{"formula": "D019 Ni3In", "case": "P = 4 GPa", "xc": "r2SCAN", "(V − V0)/V0 [%]": -2.220}
{"formula": "HgSnS", "sg": "Cmcm", "case": "at 1.5 GPa", "xc": "r2SCAN+rVV10", "longest Hg–neighbour distance in the first coordination sphere [angstrom]": 2.911, "(V − V0)/V0 [%]": -5.104}
{"formula": "trigonal TlMgSbBr6", "sg": "P312, #149", "xc": "vdW-DF3-opt2", "atomic volume [Å3/atom]": 33.9}
{"formula": "MgLuNi2P2", "sg": "P-3m1", "case": "on the lattice of MgLaNi2P2", "xc": "PBEsol+SOC", "calculated band-gap energy [eV]": 0.00}
{"formula": "triclinic Pt2S3Te", "sg": "P-1, #2", "case": "P = 2 GPa", "xc": "OFR2", "electronic DOS in a window of about ±0.4 eV centered on the Fermi energy [states/eV per atom]": 0.230}
{"formula": "tetragonal SiGe7", "sg": "P-4m2, #115", "case": "uniaxially strained by +3% along [001]", "xc": "MACE-MPA-0 (machine-learned potential)", "atomic volume [Å3/atom]": 23.2}
{"formula": "ZrAl2", "sg": "P6222", "xc": "MS-B86bl", "ΔEf [eV/atom]": -0.15, "expt.": "ZrAl2 (C14 Laves, MgZn2 type (hP12), P63/mmc): formation enthalpy = -168.9 kJ/mol, or -0.5835 eV/atom (298 K, solution calorimetry in liquid Al)"}
{"formula": "RuBi2", "sg": "Fm-3m", "xc": "PET-OMat-S (machine-learned potential)", "Hill shear modulus [GPa]": 25.09, "E_Hill [GPa]": 68.51, "relative total energy (C2/m phase taken as zero) [meV atom⁻¹]": 112.4, "Poisson's ratio (Voigt–Reuss–Hill average)": 0.365, "longitudinal sound velocity vl (polycrystalline) [km/s]": 3.204, "vt (polycrystal) [km/s]": 1.477}
{"formula": "Cs2MoBr5I", "sg": "I4mm", "xc": "AM05", "net magnetization [μ_B/atom]": 0.22}
{"formula": "tetragonal CaGa2Po4", "sg": "I422, #97", "xc": "r2SCAN", "ΔEf [eV/atom]": -0.58}
{"formula": "monoclinic C6FI2N3O6", "sg": "C2, #5", "case": "uniaxially strained by -2% along [001]", "xc": "HSE06+D3", "longest F–neighbour distance in the first coordination sphere [angstrom]": 1.316, "mean lateral strain ε_lat [%]": 0.919}
{"formula": "trigonal Ti2SiWC4", "sg": "P3m1, #156", "xc": "PBEsol", "atomic volume [Å3/atom]": 12.2}
{"formula": "orthorhombic HfWTi2Si4", "sg": "Pmm2, #25", "case": "P = 12 GPa", "xc": "HSE06", "atomic volume [Å3/atom]": 14.4}
{"formula": "tetragonal YbNiIn5", "sg": "P4/mmm, #123", "xc": "PBEsol", "ρ_calc [g/cm³]": 8.852, "mean nearest-neighbor separation [angstrom]": 2.832, "cell length a [angstrom]": 4.534, "c lattice constant [angstrom]": 7.354, "avg. NN distance at the Ni site (8 neighbors) [angstrom]": 2.695}
{"formula": "monoclinic C10H24P2O4", "sg": "C2/m, #12", "xc": "HSE06+D3(BJ)", "remark": "doubtful", "orientationally averaged effective hole mass (harmonic average) [mₑ]": 2.517}
{"formula": "orthorhombic Mn3FeHg2Al2", "sg": "Fmmm, #69", "xc": "optPBE-vdW", "calculated band-gap energy [eV]": 0.00}
{"formula": "monoclinic Ba2InAsP", "sg": "P21/m, #11", "case": "P = 0.5 GPa", "xc": "HSE06", "electronic DOS in a window of about ±0.2 eV centered on the Fermi energy [states/eV per atom]": 0.314}
{"formula": "MnAlSi", "sg": "Pnma", "xc": "PBEsol", "bulk modulus B0 [GPa]": 186}
{"formula": "monoclinic CH7N7O4", "sg": "Pc, #7", "case": "ε_biax = +2.4% in the (001) plane", "xc": "rVV10", "atomic volume [Å3/atom]": 9.2, "expt.": "unstrained CH7N7O4 (Pc): volume = 9.59 Å³/atom (293 K, diffraction)"}
{"formula": "C4N5Te3", "sg": "P-1", "case": "at 4.5 GPa", "xc": "rVV10", "atomic volume [Å3/atom]": 14.3}
{"formula": "trigonal In3AlNSb3", "sg": "P3m1, #156", "xc": "MACE-MPA-0 (machine-learned potential)", "Hill shear modulus [GPa]": 5.32, "E_Hill [GPa]": 15.38, "C11 [GPa]": 54.26, "C12 [GPa]": 53.18, "C13 [GPa]": 31.21, "C33 [GPa]": 79.47}
{"formula": "orthorhombic strontium pyrotantalate", "sg": "Cmc21, #36", "case": "uniaxially strained by -1.5% along [010]", "xc": "SCAN", "calculated band-gap energy [eV]": 3.50, "expt.": "unstrained Sr2Ta2O7 (Cmcm): band gap = 4.6 eV"}
{"formula": "Fe2GaC", "sg": "P-6m2", "xc": "PBEsol", "calculated band-gap energy [eV]": 0.00}
{"formula": "tetragonal ScPb2TaO6", "sg": "I4/m, #87", "xc": "HSE06", "calculated band-gap energy [eV]": 3.38}
{"formula": "monoclinic Sc3RhGaAl2SnGe", "sg": "Pm, #6", "xc": "PET-MAD-S 1.6 (machine-learned potential)", "atomic volume [Å3/atom]": 18.3}
{"formula": "orthorhombic MnFe3Co2Ni2", "sg": "Amm2, #38", "xc": "r2SCAN", "electronic DOS in a window of about ±0.2 eV centered on the Fermi energy [states/eV per atom]": 0.810, "spin polarisation near the Fermi level [%]": -63.20, "largest on-site spin moment [μ_B]": 3.237}
{"formula": "PtTe2", "sg": "P-3m1", "case": "-1% biaxial strain in the (0001) plane", "xc": "LDA", "remark": "doubtful: it relaxed to a cell whose proportions differ from the given one's by over 8%", "electronic DOS in a window of about ±0.2 eV centered on the Fermi energy [states/eV per atom]": 0.448, "⟨vF⟩ [10⁵ m/s]": 5.522, "strain-induced change in total energy [meV atom⁻¹]": 2.712, "mean in-plane stress (negative in compression) [GPa]": -1.803}
{"formula": "rhombohedral Ca2TaHfO6", "sg": "R3, #146", "xc": "PBEsol", "ΔEf [eV/atom]": -3.13}
{"formula": "trigonal Hf2ZrS4Te2", "sg": "P-3m1, #164", "xc": "HSE06", "calculated band-gap energy [eV]": 0.00}
{"formula": "B1 aluminum nitride", "case": "uniaxially strained by -1% along [110]", "xc": "r2SCAN", "orientationally averaged effective hole mass (harmonic average) [mₑ]": 0.590, "strain-induced change in total energy [meV atom⁻¹]": 1.636, "uniaxial stress σ (positive in tension) [GPa]": -6.130}
{"formula": "tetragonal MgSnBi2", "sg": "P4/mmm, #123", "xc": "PBEsol", "atomic volume [Å3/atom]": 27.2}
{"formula": "tetragonal Ru8Co", "sg": "I4/mmm, #139", "case": "lattice fixed to that of Fe8Co", "xc": "PBEsol", "electronic DOS in a window of about ±0.2 eV centered on the Fermi energy [states/eV per atom]": 1.347, "spin polarisation near the Fermi level [%]": -7.64, "largest on-site spin moment [μ_B]": 0.335}